Computed values

## SnSe with 10^19 sodium dopant atoms per cubic centimetre, synthesized at 450 °C with the anion share set to 1
Our DFT code (r2SCAN) results
remark: in holes, at the solubility limit
log10 doping limit (cm⁻³): 20.29

## TlPb2Cl2F5 (C2/m)
r2SCAN+rVV10 results
total magnetic moment per atom: 0.00 μB per atom

## Cs2InAlO4 (I-4), neutral indium monovacancy, indium chemical potential at its upper limit
DFT-r2SCAN results
E_f: 7.96 eV

## Ca2(PO4)Cl (Pbcm)
DFT-r2SCAN results
volume: 14.5 Å³ per atom
measured: volume = 14.60 Å³/atom (diffraction)

## Si: the Si(001) surface with 1 F, 1 Si and 1 H added, structure 4282c6
Our DFT code (PBEsol) results
E_rel (start = 0): -1.57 eV

## OsZn2H6 (P21/c), start: r²SCAN
G0W0@r2SCAN results
minimum direct G0W0 band gap (r2SCAN starting point): 3.06 eV
difference between the direct and fundamental band gaps (G0W0 from r2SCAN): 0.03 eV

## Cs2YbI2Br2 (Cmmm)
r2SCAN+rVV10 results
volume: 42.2 Å³ per atom

## AcPtP (P63/mmc), (10-12) face
DFT-r2SCAN results
workfunction: 3.06 eV

## surface with H3CO–Si(NH)(O)–O–Si–CCH dimers under +1% strain
VASP (PBE, half hole) results
ΔEB(O 1s): 0.32 eV
2p core-level shift (CLS) of the right-hand silicon atom: 1.45 eV

## NbCo2Ni (P4/mmm)
DFT-r2SCAN results
heat of formation: -0.10 eV per atom

## Ba7Ag4Ge6 (Cmmm), (010) face
DFT-PBE results
E_surf: 0.23 J/m^2

## Ce:{Y12}[Al5Ga3](Al7Ga5)O48
VASP (PBE) results
unit-cell parameter of the host: 12.227 Å
emission energy: 2.452 eV
phonon-induced line width at 300 K: 249 meV

## crystal of GaAs with magnesium doping of 10^17.35 per cm³, thermally annealed at 550 °C following 720 °C growth at anion share 0.28 under hydrogen at 10^−1 bar
VASP (PBEsol with hybrid band edges) results
log10 hole carrier concentration (cm-3): 17.32
log10 of the compensating charge density in cm⁻³: 12.47
solute supersaturation Δμ: -0.363 eV

## InSb2O4Cl (P4/mmm)
DFT-HSE06 results
computed E_gap: 1.98 eV

## rock salt ScN
DFT-PBE results
total magnetic moment per atom: 0.00 μB per atom

## InAl3N4 (Pmn21)
the study of doping limits (r2SCAN, against HSE06's band edges) results
p-type doping limit above the VBM: 0.18 eV
E_CBM − E_pin for n-type doping: -0.54 eV
max(n-type doping limit below CBM, p-type doping limit above VBM): 0.18 eV